Calculated properties

At the HSE level, Pd2AuSn (Fm-3m) shows a near-Fermi-level density of states (DOS, window half-width ≈ 0.4 eV) of 0.305 states/eV per atom.
At the GGA-PBEsol level, Sr2Zn2In4SnPb (P4mm) (periodic 1/1 multilayer) shows a formation energy per atom of -0.31 eV atom⁻¹.
According to HSE, ordered Zr2Se0.5S0.5 (C2/m) has a V/N of 20.9 Å³ per atom.
According to r²SCAN, Rb2Al2AsP (P2/m) (periodic 1/1 multilayer) has a V/N of 26.9 Å³ per atom.
At the SevenNet-l3i5 (machine-learned potential) level, ZrTiNb4Cd2 (Pmmm) (2 + 2 superlattice) shows a formation energy per atom of 0.07 eV atom⁻¹.
At the HSE level, Sr2Pt6BC (P4mm) (1 + 1 superlattice) shows a formation energy per atom of -0.49 eV atom⁻¹.
According to GGA-PBEsol, Mn4FeCoNi2 (Pmmm) (1 + 1 superlattice) (remark: doubtful) has a formation energy per atom of 0.03 eV atom⁻¹.
In the lab, PbO (Pbcm) shows a volume of 19.08 Å³/atom (diffraction). According to r2SCAN+rVV10, massicot (PbO) has a V/N of 19.2 Å³ per atom.